Q: What does HSE06 give for Na2Ti(BO3)2 [R-3m]?
A: The calculated band gap is 3.70 eV.

Task: estimate the r²SCAN result for MgZr3Nb6 [P4mm].
Answer: density 7.09 g/cm³, energy above competing phases 38 meV/atom, cohesive energy 5.70 eV/atom and states at Fermi level 1.31 per eV per atom

Task: estimate the vdW-DF-cx result for LaRhI [#164].
Answer: net magnetic moment 0.00 μB per atom

Q: What does r²SCAN give for body-centered cubic tellurium hexafluoride?
A: The formation energy is -2.17 eV per atom.

Task: estimate the r²SCAN result for K₃NiSiO₅ [#7].
Answer: formation energy -2.03 eV per atom

Q: What does r²SCAN give for ordered AuGa₀.₅Al₀.₅ [#11]?
A: The volume is 17.5 Å³ per atom.

Task: estimate the HSE06 result for LuO(OH) [P21/c].
Answer: volume 10.3 Å³ per atom

Q: What does r²SCAN give for KLuP₂S₆ [#149]?
A: The density is 2.84 g/cm³, the energy above competing phases is -13 meV/atom and the cohesive energy is 4.06 eV/atom.

Task: estimate the r²SCAN result for Ni₁₁Ga₉ [#83].
Answer: density 8.96 g/cm³, energy above competing phases 48 meV/atom, cohesive energy 4.18 eV/atom and states at Fermi level 0.57 per eV per atom

Task: estimate the r²SCAN result for ZrPd₂ [#139].
Answer: density 9.80 g/cm³, energy above competing phases 12 meV/atom, cohesive energy 5.42 eV/atom and states at Fermi level 0.58 per eV per atom

Task: estimate the r²SCAN result for BeCl₂ (beryllium chloride) [#220].
Answer: formation energy -1.62 eV per atom
When BeCl2 (phase not stated) is measured, the formation enthalpy is -490.4 kJ/mol, or -1.694 eV/atom (298.15 K).

Task: estimate the r²SCAN result for CuGe₄P₃ [#25].
Answer: density 4.63 g/cm³, cohesive energy 3.79 eV/atom and states at Fermi level 0.04 per eV per atom

Q: What does r2SCANh give for NaInO2 [R-3m]?
A: The volume is 12.3 Å³ per atom.

Task: estimate the r2SCAN+U result for MnZrCl₆ [#148].
Answer: formation energy -1.86 eV per atom

Q: What does PBE give for Ca₆Pb₂Sn [#164]?
A: The formation energy is -0.56 eV per atom.

Q: What does r²SCAN give for CuAlSi₂O₆ [#15]?
A: The net magnetic moment is 0.00 μB per atom.

Q: What does r²SCAN give for CaBe₂B₂O₆ [#1]?
A: The density is 3.13 g/cm³, the energy above competing phases is 86 meV/atom and the cohesive energy is 6.42 eV/atom.

Task: estimate the r2SCAN+rVV10 result for NiSO3·5H2O [P1].
Answer: density 2.35 g/cm³, energy above competing phases 53 meV/atom and cohesive energy 3.81 eV/atom

Q: What does PBE give for MnMoO₄ (manganese molybdate) [#63]?
A: The largest atomic moment is 3.93 μB, the magnetisation is 0.00 T and the lead of parallel spins over the best other order is -39.9 meV per magnetic atom.

Q: What does r²SCAN give for TiVN₂ [#123]?
A: The largest atomic moment is 1.44 μB, the magnetisation is 0.00 T, the size of the spin polarisation at Fermi level is 0.0 % and the lead of parallel spins over the best other order is -194.8 meV per magnetic atom.

Task: estimate the r²SCAN result for Sc₈Pt₃B₆ [#65].
Answer: largest atomic moment 0.39 μB, magnetisation 0.00 T, size of the spin polarisation at Fermi level 0.0 % and lead of parallel spins over the best other order -4 meV per magnetic atom

Task: estimate the r²SCAN result for Na3Sb7 [P63mc] (no spin).
Answer: density 3.70 g/cm³ and cohesive energy 2.31 eV/atom

Q: What does r2SCAN+U give for NiInF6 [C2]?
A: The largest atomic moment is 0.94 μB, the magnetisation is 0.00 T and the lead of parallel spins over the best other order is -1 meV per magnetic atom.

Task: estimate the r2SCAN+rVV10 result for inverse Heusler Mn₂CoSi [#216].
Answer: largest atomic moment 3.04 μB, magnetisation 0.79 T and size of the spin polarisation at Fermi level 100 %

Q: What does HSE06 give for LiAlO2 [P41212]?
A: The calculated least direct gap is 6.55 eV.

Task: estimate the r2SCANh result for FeO (ferrous oxide) [#15].
Answer: formation energy -1.46 eV per atom
In experiments on FeO (Fm-3m), the formation enthalpy is -266.52 kJ/mol, or -1.3811 eV/atom (298 K).

Q: What does r2SCAN+rVV10 give for Rb2VRh3As4 [P42/mcm]?
A: The formation energy is -0.62 eV per atom.

Q: What does r2SCAN+U give for ABW-type CsFeSiO₄?
A: The net magnetic moment is 0.00 μB per atom.

Q: What does r²SCAN give for Co2NiPd [I-4]?
A: The largest atomic moment is 2.08 μB, the magnetisation is 1.20 T, the size of the spin polarisation at Fermi level is 72 % and the lead of parallel spins over the best other order is 90 meV per magnetic atom.

Task: estimate the HSE06+D3 result for NaBiS₂ (sodium bismuth sulfide) [#141].
Answer: volume 22.0 Å³ per atom

Q: What does HSE06 give for brownmillerite barium indate?
A: The calculated band gap is 2.19 eV.
Experiment gives Ba2In2O5 (Ima2) an optical gap of 2.94 eV (at an unstated temperature, by diffuse reflectance spectroscopy, on a polycrystal).

Q: What does the learned potential PET-MAD (on structures that it relaxed and DFT didn't) give for TcBe₂ [#194] (ion: Be, by: vacancy)?
A: The migration barrier for Be by vacancies, by a learned potential is 1.09 eV and the migration barrier for Be by vacancies in all three directions, by a learned potential is 1.09 eV.